{"formula": "WC-type hafnium monosulfide", "sg": "P-6m2, no. 187", "case": "(10-10) facet", "xc": "RPBE", "ΔE_C (RPBE) [eV]": 1.15}
{"formula": "TlP5", "sg": "Pmc21", "xc": "r2SCAN", "ρ_calc [g cm⁻³]": 4.18, "energy above the convex hull of competing phases [meV atom⁻¹]": -15, "cohesive energy [eV atom⁻¹]": 3.23}
{"formula": "NaInSi2O6 pyroxene", "xc": "r2SCAN", "V/N [A^3/atom]": 11.6, "experiment": "volume 11.59 Å³/atom (diffraction)"}
{"formula": "Mg2ZnSe2S", "sg": "Cmc21, no. 36", "xc": "r2SCAN", "formation energy per atom [eV atom⁻¹]": -1.30}
{"formula": "NaSnO(AsO4)", "sg": "C2/c, no. 15", "xc": "r²SCAN+rVV10", "ρ_calc [g cm⁻³]": 4.90, "energy above the convex hull of competing phases [meV atom⁻¹]": -15, "cohesive energy [eV atom⁻¹]": 4.54}
{"formula": "Ge2SiS6", "sg": "Ibam", "case": "(103) surface", "xc": "r2SCAN", "remark": "perhaps lowered by a distortion", "surface energy [J m-2]": 0.31}
{"formula": "Y4Mg3Co2 intermetallic", "sg": "P2/m, no. 10", "case": "(001) facet", "xc": "r²SCAN+rVV10", "surface energy [J m-2]": 1.01}
{"formula": "W23RuRh48 intermetallic", "sg": "Pm, no. 6", "xc": "r2SCAN", "G [GPa]": 149, "E [GPa]": 384}
{"formula": "chromium germanium carbide MAX phase", "xc": "r2SCAN", "magnetic moment per atom [Bohr magnetons per atom]": 0.00}
{"formula": "monoclinic Gd2MoO6", "case": "gap: HSE06, wavelength: 589, thickness: 500", "xc": "r²SCAN+U", "calculated Kane energy parameter of the lowest vertical band-to-band transition [eV]": 0.00}
{"formula": "copper silicide (Cu8Si)", "sg": "I4/mmm, no. 139", "xc": "r2SCAN", "G [GPa]": 53, "E [GPa]": 144}
{"formula": "SrAuSn3 intermetallic", "sg": "I4mm, no. 107", "case": "(110) facet", "xc": "r2SCAN", "surface energy [J m-2]": 0.49}
{"formula": "Y2PS", "sg": "R-3m, no. 166", "xc": "r2SCAN", "ρ_calc [g cm⁻³]": 4.53, "energy above the convex hull of competing phases [meV atom⁻¹]": -5, "cohesive energy [eV atom⁻¹]": 5.79, "DOS at the Fermi level [per eV per atom]": 0.31}
{"formula": "lithium zinc aluminum selenide (LiZn2AlSe4)", "sg": "I-42m, no. 121", "xc": "r2SCAN", "V/N [A^3/atom]": 22.8}
{"formula": "KSbTeO6", "sg": "P-31c, no. 163", "case": "(0001) facet", "xc": "r2SCAN", "remark": "may be polar", "surface energy [J m-2]": 0.97}
{"formula": "Cu2ZnSiTe2Se2", "sg": "C2", "case": "neutral Cu vacancy, Cu-rich", "xc": "r2SCAN", "formation enthalpy [eV]": 0.07}
{"formula": "Cd2Sn2AsP3", "sg": "C2, no. 5", "xc": "r2SCAN", "ρ_calc [g cm⁻³]": 5.00, "energy above the convex hull of competing phases [meV atom⁻¹]": 2, "cohesive energy [eV atom⁻¹]": 2.89}
{"formula": "spinel AlV2O4", "sg": "Fd-3m, no. 227", "xc": "r2SCAN", "ρ_calc [g cm⁻³]": 4.57, "energy above the convex hull of competing phases [meV atom⁻¹]": -43, "cohesive energy [eV atom⁻¹]": 6.30, "DOS at the Fermi level [per eV per atom]": 0.16}
{"formula": "Sr(N3)Cl", "sg": "P21/m, no. 11", "xc": "r2SCAN", "G [GPa]": 25, "E [GPa]": 63}
{"formula": "NbPt8 intermetallic", "sg": "I4/mmm, no. 139", "case": "(110) facet", "xc": "the study of adsorption in BEEF-vdW (on RPBE's structures)", "BEEF-vdW error estimate for E_ads(H) [eV]": 0.08, "BEEF-vdW error estimate for E_ads(S) [eV]": 0.21, "BEEF-vdW error estimate for the adsorption energy of hydrogen relative to that of sulfur [eV]": 0.19}
{"formula": "Al8SbAs7", "sg": "F-43m", "case": "neutral Al vacancy", "xc": "r2SCAN", "change in total cell magnetization due to one vacancy [Bohr magnetons]": 0.00}
{"formula": "LiPdBi intermetallic", "sg": "I4mm, no. 107", "xc": "r²SCAN, harmonic", "frequency of the lowest-lying optic mode at the Brillouin-zone centre (r²SCAN, imaginary taken as negative) [cm⁻¹]": 97, "highest Γ-point phonon frequency without LO-TO splitting (r2SCAN) [cm⁻¹]": 387, "lowest r2SCAN vibrational frequency among modes that double the unit cell (negative for an imaginary mode) [cm⁻¹]": 15, "phonon ω_min (r2SCAN, negative if imaginary, else 0) [cm⁻¹]": 0, "maximum phonon energy ħω_max (r²SCAN) [cm⁻¹]": 391, "mean phonon wavenumber at the r²SCAN level [cm⁻¹]": 147}
{"formula": "Zn2Ni3SbO8", "sg": "P4332, no. 212", "xc": "r2SCAN", "G [GPa]": 68, "E [GPa]": 182}
{"formula": "titanium tantalum silicide (TiTaSi)", "sg": "P-62m, no. 189", "xc": "r2SCAN", "formation energy per atom [eV atom⁻¹]": -0.66}